First-principles data

When Mg2ZnS3 (space group P-3m1, no. 164) (constrained to the Mg2ZnSe3 lattice) is calculated with HSE06 hybrid DFT, the theoretical lowest direct band-gap energy E_dir is 2.902 eV.
When YV2Sn2 (space group I4/mmm, no. 139) is calculated with r2SCAN meta-GGA, the ΔEf is -0.22 eV atom⁻¹.
We ran PET-OMAD-S (machine-learned potential) on SrAgIn (space group Imm2, no. 44) and found that its average volume per atom is 26.6 Å³ per atom.
We ran r2SCAN meta-GGA on Sr4SnTe5 (space group R-3m, no. 166) and found that its average volume per atom is 36.8 Å³ per atom.
We ran SevenNet-0 (machine-learned potential) on TiRuCoGa (space group F-43m) (at 2 GPa) and found that its average volume per atom is 13.3 Å³ per atom.
When TaZr2Mo5 (space group I4/mmm, no. 139) is calculated with rMS-RPBEl, the ΔEf is -0.02 eV atom⁻¹.
We ran GFN1-xTB (tight binding) on TiSi3C4 (space group Amm2, no. 38) (biaxial ε∥ = -2%, (001) plane) and found that its average volume per atom is 11.1 Å³ per atom.
We ran r2SCAN meta-GGA on Mg3ZnO2S2 (space group Pmm2, no. 25) (remark: doubtful) and found that its hole conductivity effective mass (directional harmonic mean) is 0.572 m_e.
We ran r2SCAN meta-GGA on La2TaNbSe8 (space group C2, no. 5) and found that its average distance from the La site to its 8 nearest neighbors is 3.091 Å.
When HfSnS2Se2 (space group Cm, no. 8) is calculated with HSE06+D3(BJ), the ΔEf is -1.06 eV atom⁻¹.
When Ba2MnZn2As2O2 (space group I4/mmm, no. 139) is calculated with DFT (PBEsol), the ΔEf is -1.31 eV atom⁻¹.
When CaAg2GeS4 (space group I222, no. 23) (uniaxially strained by +1.5% along [100]) is calculated with MS0, the average volume per atom is 22.6 Å³ per atom.
We ran vdW-DF-C09 on hafnium oxide (space group C2/m, no. 12) and found that its average volume per atom is 14.4 Å³ per atom. Experimentally, HfO2 (P21/c) has a volume of 11.53 Å³/atom (diffraction).
When Zr3Rh2PdAl3 (space group P-62m, no. 189) is calculated with SevenNet-l3i5 (machine-learned potential), the lowest optical phonon frequency at Γ (imaginary shown as negative) is 82.57 cm^-1.
When La2Ga3C (space group Imm2) is calculated with r2SCAN meta-GGA, the theoretical bandgap energy is 0.00 eV.
When Ti2Si5C7 (space group R3m, no. 160) is calculated with GFN1-xTB (tight binding), the hole conductivity effective mass (directional harmonic mean) is 1.330 m_e.
When Ba3SrTaNbO9 (space group P3m1, no. 156) is calculated with DFT (PBEsol) (remark: without LO-TO splitting), the highest optical phonon frequency at Γ is 825 cm^-1.
When Pb3STe2 (space group P-3m1, no. 164) is calculated with HSE06 hybrid DFT, the average volume per atom is 31.7 Å³ per atom.
We ran rMS-RPBEl on AlLa2Y (space group P4mm, no. 99) and found that its ΔEf is -0.18 eV atom⁻¹.
When MgSn5 (space group R32, no. 155) is calculated with HISS, the average volume per atom is 25.8 Å³ per atom.
We ran M06-HF on alpha-Bi2SeO5 (+4.5% biaxial strain parallel to (001), zero out-of-plane strain) and found that its theoretical lowest direct band-gap energy E_dir is 10.64 eV.
When CaAg2In (space group P4/mmm) is calculated with GAM, the bulk elastic modulus is 37 GPa.
We ran r2SCAN meta-GGA on KRhF6 (space group R-3, no. 148) and found that its net spin moment is 0.25 Bohr magnetons per atom.
We ran HSE06 hybrid DFT on ordered MgSe0.5S0.5 (space group P4/mmm, no. 123) (3/3 superlattice) and found that its theoretical bandgap energy is 3.06 eV.